Calculated properties

We ran r2SCAN on tetratantalum hafnium pentacarbide (I4/m) and found that its density is 14.10 g/cm³, its energy above competing phases is 3 meV/atom, its cohesive energy is 8.41 eV/atom and its states at Fermi level is 0.28 per eV per atom. We ran r2SCAN on the (100) surface of Ir3Ge7-type molybdenum antimonide and found that its surface energy is 0.89 J/m². We ran r²SCAN+rVV10 on Th7Co3 (P6_3mc) and found that its calculated band gap is 0.00 eV. Measurements on it find a band gap of 0 eV (D10_2, a metal, no gap). We ran r2SCAN on TbNi4Sn (F-43m) and found that its formation energy is -0.34 eV per atom. We ran a learned potential, which relaxed it where DFT didn't on AlGeSbO6 (P312) and found that its volume, as a learned potential alone relaxes it is 9.68 Å³ per atom, its formation energy, as a learned potential alone relaxes it is -2.172 eV per atom and its energy above rivals, as a learned potential alone relaxes it is 142 meV per atom. We ran a hybrid's calculation of manganese's light (HSE06 ΔSCF on r²SCAN+U's structure, scaled to measurement) on MgAl6C3O4 (R3) and found that its energy of Mn²⁺'s emission is 2.40 eV. We ran HSE06 on ThTe2I2 (C2/m) and found that its calculated band gap is 1.43 eV. We ran HSE06+D3 on BeAl2Te4 (I-42m) and found that its formation energy is -0.48 eV per atom.